Within HSE06+D3(BJ), GeSnS₂Te₂ (P3̄m1) is found to have a density of states within about 0.2 eV of the Fermi level of 0.248 states/eV per atom.
InSiGe₂C₃N (Pm) was studied in PET-MAD-S 1.6+D3(BJ) (machine-learned potential), where its elastic Debye temperature equals 675.6 K.
Within HSEsol, a 2D sheet of ScGeBiTe₄ is found to have a calculated smallest direct gap of 1.245 eV.
Within DFT-r2SCAN, La₂STeH₂ (P3̄m1) ([11̄00] axis strained uniaxially by +2%) is found to have a calculated band gap of 2.1 eV.
A 2D sheet of CrPS₄ was studied in rev-vdW-DF2, where its electron affinity equals 5.2 eV.
C₁₀H₁₆N₂Se₂ (P1̄) (at 1 GPa) was studied in rVV10 (remark: doubtful), where its electron effective mass equals 2.37 electron masses.
Cr₅Ta₄Ti (P4/mmm) was studied in PBEsol+SOC, where its density of states within about 0.2 eV of the Fermi level equals 1.225 states/eV per atom.
Pd₂Ge₃ (P6₃/mmc) was studied in DFT-HSE06, where its calculated band gap equals 0.0 eV.
Within DFT-r2SCAN, Sn₃Au₃CuAg (P3m1) ((101̄0) plane strained biaxially by -1.5%) is found to have a lattice constant c of 10.79 Å, a density of 11.03 g/cm³, a mean distance to the nearest neighbour of 2.701 Å, a shortest distance from Ag to its first shell of neighbours of 2.804 Å, a longest distance from Ag to its first shell of neighbours of 2.817 Å and a strain normal to the (10-10) plane of 2.321 %.
CdAg₂AuSc₄ (R3̄m) ([0001] axis strained uniaxially by +1%) was studied in DFT-r2SCAN, where its density of states within about 0.2 eV of the Fermi level equals 0.723 states/eV per atom, its energy relative to the unstrained cell equals 0.893 meV/atom and its uniaxial stress, positive in tension equals 1.339 GPa.
Al₅P₄Sb (R3m) was studied in DFT-HSE06, where its volume equals 22 Å³ per atom.
Within DFT-r2SCAN, VNi (P4/mmm) (+0.5% uniaxial strain along [001]) is found to have a volume of 12 Å³ per atom.
Within DFT-r2SCAN, Ni3C (P6322) is found to have a density of states within about 0.2 eV of the Fermi level of 0.616 states/eV per atom.
C₁₀H₈Br₂Cl₂N₂Pt (P1̄) was studied in HSE06+D3(BJ), where its lowest optical phonon at the zone centre (negative if imaginary) equals 37.25 cm⁻¹.
Within DFT-r2SCAN, Mn2CoSn (F-43m) is found to have a magnetic moment of 2.2 μB per atom. Experiment gives it a saturation moment per atom of 0.745 μB (polycrystal, 5 K, SQUID).
Within DFT-r2SCAN, SnZn₈ (I4/mmm) (constrained to the Cu₈Sn lattice) is found to have a mean distance to the nearest neighbour of 2.495 Å and a mean distance from the Zn site to its 12 nearest neighbours of 2.604 Å.
Zr₂N₂Te (Immm) ((001) plane strained biaxially by +3%) was studied in DFT-r2SCAN, where its volume equals 20 Å³ per atom.
Within DFT-HSE06, SrBa₂Sb₂ (P3̄m1) is found to have a calculated band gap of 0.8 eV.
Cu2ZnSiSe4 (Pmn21) (at 1.5 GPa) was studied in DFT-r2SCAN, where its median energy of the optical transitions equals 5.178 eV.
dimorphite (As₄S₃) (Pnma) (at 1 GPa) was studied in r2SCAN+D3(BJ), where its calculated smallest direct gap equals 1.995 eV.
Within r2SCAN+D3(BJ), C₃H₃BrN₂O₃ (P2₁/m) (at 4 GPa) is found to have a volume of 10 Å³ per atom.
IrSnSr₂O₆ (C2/m) was studied in DFT-HSE06 (remark: doubtful), where its calculated band gap equals 1.0 eV.
Within DFT-HSE06, La₅P₄S (Immm) is found to have a volume of 27 Å³ per atom.
AgSn2InTe4 (P2/m) (-1.5% biaxial strain in the (100) plane) was studied in PET-OMAD-S (machine-learned potential), where its energy relative to the unstrained cell equals 2.322 meV/atom and its mean in-plane stress, positive in tension equals -0.908 GPa.